Simulation summary

Formula  Symmetry  Case  expt.  Theory  Result
AuAlSi2  P3m1  -  -  r2SCAN meta-GGA  formation energy per atom -0.15 eV/atom
Bi2Sn2Te5  P-3m1  -  -  r²SCAN+rVV10  average volume per atom 33.5 Å^3/atom
Sr2CrOsO6  P-3m1  -  Sr2CrOsO6 (R-3): saturation moment per atom = 0.022 μB (polycrystal, 4.5 K, vibrating-sample magnetometry up to 35 T)  r²SCAN+U  magnetization M 0.00 μB/atom
YGeN2  P2/m  -  -  the learned potential PET-MAD, at its own relaxed structure and not DFT's  MLIP-relaxed volume 14.00 Å^3/atom; MLFF-predicted E_form after MLFF relaxation -0.926 eV/atom; energy relative to competing phases from a machine-learning potential at its own optimized geometries 132 meV atom⁻¹
YbMnSiO5  P-1  -  -  r2SCAN meta-GGA  ρ 6.35 g/cc; ΔE vs. competing phases 9 meV atom⁻¹; cohesive energy 5.93 eV/atom
BaGa4  I4/mmm  -  -  r2SCAN meta-GGA  compression modulus 54 GPa
LuMnCoSi2  P4/nmm  -  -  r2SCAN meta-GGA  ρ 7.89 g/cc; ΔE vs. competing phases 2 meV atom⁻¹; cohesive energy 5.00 eV/atom; density of states at the Fermi level 0.39 per eV per atom
In3NbS6  P21/m  -  -  r²SCAN+rVV10  magnetization M 0.00 μB/atom
lithium iron(III) diphosphate  C2  -  -  r²SCAN+U  ρ 2.95 g/cc; ΔE vs. competing phases 130 meV atom⁻¹
Ni3Fe2SnO8  P2/m  -  -  r²SCAN+U  magnetization M 0.00 μB/atom
ZnAlGeN3  P21  -  -  r2SCAN meta-GGA  formation energy per atom -0.76 eV/atom
CoRhBi3  Cmmm  double counting: fixed, kelvin: 600  -  PBEsol+DMFT at 600 K with a fixed double counting, paramagnetic  energy gap from paramagnetic DMFT 0.0 eV; effective mass enhancement from dynamical mean-field theory 2.80; Sommerfeld parameter γ per f.u. in dynamical mean-field theory (DMFT) 48.4 mJ/(mol K²); largest long-time local moment (z component, paramagnetic DMFT) 1.31 μ_B; maximum DMFT instantaneous local moment √⟨m_z²⟩ 1.76 μ_B
B4O3N2  Fdd2  -  -  r2SCAN meta-GGA  average volume per atom 10.0 Å^3/atom
rhombohedral AgBiSe2  R-3m  -  AgBiSe2 (P-3m1): density = 7.95 g/cm³ (300 K, X-ray density)  r²SCAN+rVV10  ρ 8.08 g/cc; ΔE vs. competing phases -9 meV atom⁻¹; cohesive energy 3.11 eV/atom
BaPdAl2O5  C2  -  -  r2SCAN meta-GGA  ρ 4.71 g/cc; ΔE vs. competing phases 97 meV atom⁻¹; cohesive energy 5.68 eV/atom
Sn(OH)Br  Pbam  -  -  r²SCAN+rVV10  formation energy per atom -1.08 eV/atom
GaSi2Sb  P-421m  -  -  r²SCAN+rVV10  formation energy per atom -0.03 eV/atom
NbWO5  C2/c  -  -  r²SCAN+U  magnetization M 0.00 μB/atom
Cs2CoO3  Cmce  -  -  r2SCAN meta-GGA  ρ 4.77 g/cc; ΔE vs. competing phases -28 meV atom⁻¹; cohesive energy 3.91 eV/atom
BaIrTe3  Pc  -  -  r2SCAN meta-GGA  formation energy per atom -0.94 eV/atom
Mn2Ga6P  P21212  -  -  r2SCAN meta-GGA  ρ 6.21 g/cc; ΔE vs. competing phases 63 meV atom⁻¹; cohesive energy 3.17 eV/atom; density of states at the Fermi level 0.29 per eV per atom
CdFe6In6SnO21  P63/m  -  -  r²SCAN+U  compression modulus 183 GPa
Pb2MnO3  Pmmn  -  -  r²SCAN+U+rVV10  maximum local magnetic moment 4.01 μ_B; magnetic polarization J 0.00 T; E(lowest non-FM order) − E(FM) -72 meV per magnetic atom
Zr2SbP  P63/mmc  -  -  r2SCAN meta-GGA  ρ 6.53 g/cc; ΔE vs. competing phases -103 meV atom⁻¹; cohesive energy 5.62 eV/atom; density of states at the Fermi level 0.25 per eV per atom
YMo4N5  P4/mmm  -  -  r2SCAN meta-GGA  ρ 7.60 g/cc; ΔE vs. competing phases 50 meV atom⁻¹; cohesive energy 5.86 eV/atom; density of states at the Fermi level 0.28 per eV per atom
TiFeNiAl  F-43m  -  -  r2SCAN meta-GGA  magnetization M 0.00 μB/atom
YRhZnSi  Pna21  -  -  r2SCAN meta-GGA  ρ 6.91 g/cc; ΔE vs. competing phases 115 meV atom⁻¹; cohesive energy 4.73 eV/atom; density of states at the Fermi level 0.30 per eV per atom
NiPtGeO5  P1  -  -  r²SCAN+U  magnetization M 0.00 μB/atom
VCrAl4  P6422  non-spin-polarized  -  r2SCAN meta-GGA  formation energy per atom 0.03 eV/atom
Cu2VS2  P1  -  -  r²SCAN+rVV10  formation energy per atom -0.63 eV/atom
Sr2CdAs2(130) surface  Cmc21  -  -  r²SCAN+rVV10  ionization potential 3.46 eV
MgTi5O10  P21  -  -  r²SCAN+U  formation energy per atom -3.25 eV/atom